{"formula": "orthorhombic ordered Ge0.125Si0.875", "sg": "Amm2, orthorhombic", "case": "+0.5% uniaxial strain along [001]", "xc": "GFN1-xTB (tight binding)", "energy difference ΔE with respect to the unstrained lattice [meV atom⁻¹]": 0.146, "uniaxial stress (tension positive) [GPa]": 0.429}
{"formula": "cubic InAgPdFe", "sg": "F-43m, cubic", "case": "at 2 GPa", "xc": "PBEsol", "theoretical band-gap energy [eV]": 0.0}
{"formula": "antimony telluride (Sb2Te3)", "case": "nanosheet, +1% biaxial strain in its plane", "xc": "PBE+D4", "remark": "without LO-TO splitting", "maximum zone-center phonon frequency (no LO-TO splitting) [cm-1]": 176}
{"formula": "hexagonal FeMoB", "sg": "P-62m, hexagonal", "case": "on the lattice of NbFeB", "xc": "MS2", "DOS within ~0.2 eV of E_F [states/eV per atom]": 0.400, "spin polarization near the Fermi level [%]": 10.05}
{"formula": "AlB2-type VB2", "sg": "P6/mmm", "case": "-3% biaxial strain in the (0001) plane", "xc": "r2SCAN", "DOS within ~0.2 eV of E_F [states/eV per atom]": 0.393, "average electron speed at the Fermi level [10⁵ m/s]": 5.124, "energy difference ΔE with respect to the unstrained lattice [meV atom⁻¹]": 36.48, "average in-plane normal stress (+ tensile, − compressive) [GPa]": -25.98}
{"formula": "orthorhombic Y2GaBN4", "sg": "Pmm2, orthorhombic", "xc": "rev-vdW-DF2", "calculated density [g/cc]": 4.988, "average nearest-neighbour interatomic distance [Å]": 1.833, "unit-cell edge length a [Å]": 3.315, "b-axis lattice constant [Å]": 4.919, "lattice constant c [Å]": 6.419, "mean bond length between the Y site and its 3 nearest neighbours [Å]": 2.217}
{"formula": "Cr2OTeBr2", "sg": "Pmm2", "xc": "rev-vdW-DF2", "DOS within ~0.2 eV of E_F [states/eV per atom]": 0.566, "spin polarization near the Fermi level [%]": 89.03, "maximum spin magnetic moment on a single atom [Bohr magnetons]": 3.561}
{"formula": "rhombohedral AlGaO3", "sg": "R3c, rhombohedral", "xc": "PBE", "energy relative to the R32 ordering [meV atom⁻¹]": -6.400}
{"formula": "tetragonal PbTiBa2O6", "sg": "P4/mmm, tetragonal", "xc": "r2SCAN", "unit-cell edge length a [Å]": 4.153, "lattice constant c [Å]": 8.260, "calculated density [g/cc]": 7.291, "average nearest-neighbour interatomic distance [Å]": 2.184}
{"formula": "Li2AgBi", "sg": "F-43m", "case": "+0.5% uniaxial strain along [001]", "xc": "r2SCAN", "average volume per atom [Å³/atom]": 19, "experiment": "unstrained Li2AgBi (F-43m): volume 19.10 Å³/atom (diffraction)"}
{"formula": "tetragonal ordered PbZr0.5Ti0.5O3", "sg": "P4/mmm, tetragonal", "xc": "PBEsol", "m_h* (harmonic average over directions) [m_e]": 0.432}
{"formula": "trigonal MoNbCSi", "sg": "P3m1, trigonal", "xc": "rSCAN", "average volume per atom [Å³/atom]": 13}
{"formula": "monoclinic Zn3CuO4", "sg": "Cm, monoclinic", "xc": "vdW-DF2", "DOS within ~0.2 eV of E_F [states/eV per atom]": 0.607}
{"formula": "Sb2O3", "sg": "P-3m1", "xc": "HSE06@PBE", "theoretical band-gap energy [eV]": 1.2, "experiment": "Sb2O3 (phase not stated): band gap 4.2 eV"}
{"formula": "tetragonal ordered CaTi0.5Zr0.5O3", "sg": "P4/mcc, tetragonal", "xc": "rigid-ion Morse (force field)", "average volume per atom [Å³/atom]": 12}
{"formula": "monoclinic ZrCe3O8", "sg": "C2/m, monoclinic", "case": "at 20 GPa", "xc": "PBEsol", "unit-cell edge length a [Å]": 12.09, "b-axis lattice constant [Å]": 3.670, "lattice constant c [Å]": 6.338, "calculated density [g/cc]": 7.667, "average nearest-neighbour interatomic distance [Å]": 2.198, "shortest bond length from Zr to its first coordination sphere [Å]": 2.154}
{"formula": "monoclinic yttrium hafnate (Y2Hf2O7)", "sg": "C2/m, monoclinic", "xc": "PBEsol", "mean bond length between the Hf site and its 4 nearest neighbours [Å]": 1.973}
{"formula": "trigonal AlGa2PAs2", "sg": "P3m1, trigonal", "case": "-0.75% biaxial strain in the (11-20) plane", "xc": "r2SCAN", "electron effective mass m* [m_e]": 0.36}
{"formula": "rhombohedral CuPSe2", "sg": "R3m, rhombohedral", "xc": "SevenNet-0 (machine-learned potential)", "c11 [GPa]": 40.58, "c12 [GPa]": 71.36, "c13 [GPa]": 38.42, "c33 [GPa]": 51.19, "c44 [GPa]": -14.00}
{"formula": "titanium nitride (TiN)", "xc": "rev-vdW-DF2", "average volume per atom [Å³/atom]": 9, "experiment": "volume 9.49 Å³/atom (diffraction)"}
{"formula": "hexagonal CuRh", "sg": "P-6m2, hexagonal", "xc": "PBE+SOC", "DOS within ~0.2 eV of E_F [states/eV per atom]": 1.454, "average electron speed at the Fermi level [10⁵ m/s]": 2.583, "maximum spin magnetic moment on a single atom [Bohr magnetons]": 0.000}
{"formula": "rhombohedral VPtBa3O6", "sg": "R-3c, rhombohedral", "xc": "PBE+U", "average volume per atom [Å³/atom]": 16}
{"formula": "LaAs", "sg": "P63/mmc", "case": "started as NiAs type", "xc": "MACE-MPA-0 (machine-learned potential)", "bulk elastic modulus [GPa]": 64, "experiment": "LaAs (Fm-3m): bulk modulus 92 GPa"}
{"formula": "Sn5S2Se3", "sg": "R-3m", "case": "-2% uniaxial strain along [100]", "xc": "CHGNet 0.3.0 (machine-learned potential)", "average volume per atom [Å³/atom]": 27}